DFT results

InAlPAs [Pmm2], +1.5% shear strain between [100] and [001]; PBEsol (remark: doubtful); ε(0): 13
zinc-blende AlAs; PBE; ε(0): 12 [measured: static permittivity 10.1 (zincblende, 300 K)]
hexagonal La2O3 [P-3m1], +3% (0001) biaxial strain; r2SCAN; ε(0): 31 [measured: unstrained La2O3 (P-3m1): static permittivity 30 (approximate)]
BaHF [F-43m], on the lattice of SrHF; PBEsol; ε(0): 7
GeSi5C5Sn [R3], +1% biaxial strain in the (0001) plane; PBE; ε(0): 13
Ba2CaMoO6 [Fm-3m]; PBE (remark: doubtful); ε(0): 54
InGa3P4 [P-4m2]; PBEsol (remark: doubtful); ε(0): 13
GaAl3N4 [P-43m], -0.8% biaxial strain in the (001) plane; PBEsol; ε(0): 9
tetragonal ZnF2; PBE+U; ε(0): 8
ordered Ga0.5Al0.5P [P-4m2]; PBE; ε(0): 12
ScSbO4 [Cmmm], +3.6% shear deformation between [001] and [010]; PBE; ε(0): 15
cubic perovskite LiBaF3; LDA; ε(0): 12 [measured: static permittivity 11.71 (cubic)]
YLuSe2F2 [R-3m], (0001) plane strained biaxially by +1.6%, remaining dimensions unchanged; PBE; ε(0): 19
Sc2O3 [R-3c], pressure: 6 GPa; PBEsol; ε(0): 19 [measured: Sc2O3 (Ia-3) at ambient pressure: static permittivity 14]
SnSSe [P2/m]; PBE+D3(BJ) (remark: doubtful); ε(0): 18
ordered Ge0.5Si2.5N4 [Pm], -2.4% (100) biaxial strain; PBEsol; ε(0): 9